Computed values

We ran PET-OMat-S (machine-learned potential) on cubic GaB₃P₄ (P4̄3m, No. 215) (P-42m order) and found that its atomic volume is 14 Å^3/atom.
When Mn2Fe4HgGe (R-3m) is calculated with SevenNet-l3i5 (machine-learned potential) (remark: not the ground state; doubtful: it relaxed to a cell whose proportions differ from the given one's by over 8%), the lowest optical phonon frequency at Γ (imaginary shown as negative) is 76.29 cm⁻¹.
We ran PET-OMat-S (machine-learned potential) on tetragonal RuNiAl₂ (I4/mmm, No. 139) and found that its ΔE vs. Cmmm order is 26.72 meV per atom.
We ran r2SCAN on orthorhombic RbMgMnF₆ (Imma, No. 74) and found that its total magnetic moment per atom is 0.0 Bohr magnetons per atom.
When tetragonal Sr₂SO (P4/mmm, No. 123) is calculated with PBEsol, the ρ_calc is 4.159 g/cm3, the mean nearest-neighbour distance is 2.813 Å, the a-axis length is 3.978 Å, the c-axis lattice parameter is 5.634 Å and the mean Sr-site bond distance (CN = 6) is 2.814 Å.
We ran PET-OMat-S (machine-learned potential) on LaWAs3 (R-3c) (remark: without LO-TO splitting) and found that its highest optical phonon frequency at Γ is 264 cm⁻¹.
We ran PBE+D3(BJ) on hexagonal NbWSe₄ (P6̄m2, No. 187) (-3.6% biaxial strain in the (0001) plane) and found that its a-axis length is 3.227 Å, its c-axis lattice parameter is 12.84 Å, its ρ_calc is 8.499 g/cm3, its mean nearest-neighbour distance is 2.543 Å, its d_min(W–first shell) is 2.525 Å and its longest W bond length in the first coordination shell is 2.525 Å.
We ran PET-OMat-S (machine-learned potential) on tetragonal RuGa₃ (P4₂/mnm, No. 136) and found that its atomic volume is 18 Å^3/atom. As measured, it has a volume of 17.56 Å³/atom (diffraction).
We ran SevenNet-l3i5 (machine-learned potential) on trigonal InGaNAs (P3m1, No. 156) and found that its compression modulus is 66 GPa.
We ran PBE on tetragonal W₇Re (P4̄m2, No. 115) (remark: doubtful) and found that its density of states within about 0.2 eV of the Fermi energy is 0.532 states/eV per atom.
When monoclinic ScTaO₄ (P2₁, No. 4) (+4.5% biaxial strain in the (100) plane) is calculated with PBEsol, the atomic volume is 11 Å^3/atom.
When orthorhombic ScHf₂Zr (Pmm2, No. 25) is calculated with PBEsol, the ρ_calc is 9.297 g/cm3, the mean nearest-neighbour distance is 3.100 Å, the a-axis length is 3.181 Å, the cell length b is 5.013 Å, the c-axis lattice parameter is 5.524 Å and the mean Sc-site bond distance (CN = 12) is 3.148 Å.